| formula | symmetry | system | theory | remark | result | experiment |
|---|---|---|---|---|---|---|
| TaSe2 | - | S substituting for Se in a sheet, 1 in 24 | HISS | - | calculated widest gap near the Fermi level 0.297 eV; calculated gap between filled and empty levels 0.000 eV | - |
| TaNbO5 | Cc | neutral H interstitial, 28-atom cell | HISS | - | calculated widest gap near the Fermi level 3.189 eV; calculated gap between filled and empty levels 2.182 eV; net spin moment of the cell 1 μB; largest spin moment on one atom 0.459 μB | - |
| In2Al3P3Sb2 | R3m | Ge substituting for In (next to 1 P and 3 Sb), 1 in 8 | DFT-HSE06 | - | calculated widest gap near the Fermi level 0.411 eV; calculated gap between filled and empty levels 0.000 eV | - |
| monoclinic Ag2 Cd1 S1 Se3 Sn1 | Cm | - | DFT-HSE06 | - | calculated widest gap near the Fermi level 0.833 eV; calculated gap between filled and empty levels 0.833 eV | - |
| monoclinic HfMnO4 (hafnium manganese oxide) | P2/c | - | DFT-HSE06 | not the ground state | calculated widest gap near the Fermi level 2.438 eV; calculated gap between filled and empty levels 2.438 eV; largest spin moment on one atom 2.917 μB | - |
| MnPbTeO6 | P312 | F substituting for O, 16.7% F | DFT-PBEsol | not the ground state | calculated widest gap near the Fermi level 0.520 eV; calculated gap between filled and empty levels 0.520 eV | - |
| cation-ordered rock salt Li3NbO4 | - | Zn at the Li position (ZnLi), 1 in 12 | DFT-r2SCAN | - | calculated widest gap near the Fermi level 2.952 eV; calculated gap between filled and empty levels 0.521 eV | - |
| monoclinic Mg2CdZnTe4 (magnesium cadmium zinc telluride) | Cm | neutral Mg antisite on the Cd site (MgCd), 32-atom cell | DFT-PBEsol | - | calculated widest gap near the Fermi level 1.410 eV; calculated gap between filled and empty levels 1.410 eV | - |
| chalcopyrite ZnSnP2 | I-42d | Ti at the Sn position (TiSn), 1 in 10 | SCAN0 | - | calculated widest gap near the Fermi level 2.788 eV; calculated gap between filled and empty levels 2.788 eV | undoped ZnSnP2 (I-42d): band gap 1.45 eV (298 K) |
| BaCuP2O7 | P-1 | - | DFT-HSE06 | doubtful | calculated widest gap near the Fermi level 3.988 eV | - |
| orthorhombic Ga5AlP6 (gallium aluminum phosphide) | Pmm2 | neutral P vacancy (VP) (site 3 of 4), 24-atom cell | DFT-PBEsol | doubtful | calculated widest gap near the Fermi level 0.418 eV | - |
| tetragonal CaWO4 | - | Y at the Ca position (YCa), 25% Y | SCAN+rVV10 | - | calculated widest gap near the Fermi level 3.962 eV; calculated gap between filled and empty levels 0.000 eV | - |
| rhombohedral ScCuO2 | - | Ti at the Sc position (TiSc), 1 in 13 | DFT-HSE06 | doubtful | calculated widest gap near the Fermi level 2.326 eV | undoped ScCuO2 (3-layer polytype, R-3m): optical gap 3.88 eV (powder, UV-vis absorption spectra) |
| Sn6SiO8 | I-4m2 | Re substituting for Sn, 1 in 12 | DD-RSH-CAM | doubtful | calculated widest gap near the Fermi level 1.423 eV; calculated gap between filled and empty levels 1.423 eV | - |
| ScAgTe2 | R3m | neutral Sc-on-Ag antisite, 28-atom cell | DFT (LDA) | - | calculated widest gap near the Fermi level 0.462 eV; calculated gap between filled and empty levels 0.000 eV | - |
| tetragonal PbTiO3 | - | Sr at the Pb position (SrPb), 1 in 8 | DFT-HSE06 | - | calculated widest gap near the Fermi level 2.898 eV; calculated gap between filled and empty levels 2.898 eV | - |